Calculated properties

| Compound | Space group | Method | Remark | Mean atomic volume [Å³ per atom] | experiment |
|---|---|---|---|---|---|
| monoclinic MoF5 | C2/m | PBE+U | it relaxed far from the starting structure | 20 | volume 14.65 Å³/atom (diffraction) |